SbAs (R3m): calculated and measured properties

Lattice constant c: calculated: GGA-PBE 10.97 Å; GGA-PBEsol 10.52 Å; BEEF-vdW 12.13 Å; rev-vdW-DF2 10.91 Å; r2SCAN+rVV10 10.89 Å; vdW-DF3-opt2 10.87 Å; rVV10 11.32 Å; HSE 10.81 Å; LDA 10.44 Å; RPBE 11.65 Å; r²SCAN 11.09 Å; PBE0 11.28 Å; PBE+D3 10.51 Å; revPBE+D3 10.31 Å | measured: 10.889 Å (single crystal, 295 K, single-crystal X-ray diffraction)
Lattice constant a: calculated: vdW-DF-cx 4.064 Å; revPBE+D3 4.03 Å; GGA-PBEsol 4.057 Å; rev-vdW-DF2 4.09 Å; OFR2 4.047 Å; GGA-PBE 4.103 Å; r2SCAN+D4 4.053 Å; HSE 4.041 Å; r2SCAN-L 4.042 Å; r²SCAN 4.068 Å; LDA 4.03 Å; r2SCAN+rVV10 4.056 Å; PBE0 4.029 Å; vdW-DF2 4.163 Å | measured: 4.066 Å (single crystal, 295 K, single-crystal X-ray diffraction)
Band gap: calculated: r²SCAN 0.00 eV; mBJ 0.00 eV; GGA-PBE 0.00 eV; HSE 0.00 eV; SCAN 0.00 eV; GGA-PBEsol 0.00 eV; mTASK, on the r2SCAN+rVV10 structure 0.00 eV; PBE+D3 0.00 eV; PBE+D3+SOC 0.00 eV; optB88-vdW 0.00 eV; vdW-DF-cx 0.00 eV; rVV10 0.00 eV; PW91 0.00 eV; LDA 0.00 eV | measured: 0 eV (metallic, no gap)